Al2Ti2O7 in Cm was studied in r²SCAN, where its volume equals 10 Å³/atom.
Within r²SCAN, LiGdAl2 in Fm-3m is found to have a volume of 20 Å³/atom.
Measurements on Ni2SbTe2 (P63/mmc) find a volume of 20.63 Å³/atom (diffraction). Within r2SCAN+rVV10, hexagonal Ni<sub>2</sub>SbTe<sub>2</sub> in P6<sub>3</sub>/mmc is found to have a volume of 21 Å³/atom.
orthorhombic Cs<sub>2</sub>HfO<sub>3</sub> in Cmcm was studied in HSE06, where its volume equals 22 Å³/atom.
Within r2SCAN+rVV10, cubic Li<sub>4</sub>RuH<sub>6</sub> in Im-3m is found to have a volume of 9 Å³/atom.
As measured, VPO4 (Cmcm) has a volume of 10.65 Å³/atom (diffraction). Within r²SCAN, orthorhombic vanadium(III) phosphate in Cmcm is found to have a volume of 11 Å³/atom.
monoclinic MnFeO<sub>3</sub> in C2/m was studied in r²SCAN, where its volume equals 11 Å³/atom.
Within r²SCAN, monoclinic BaSiB<sub>2</sub>O<sub>6</sub> in P2<sub>1</sub> is found to have a volume of 10 Å³/atom.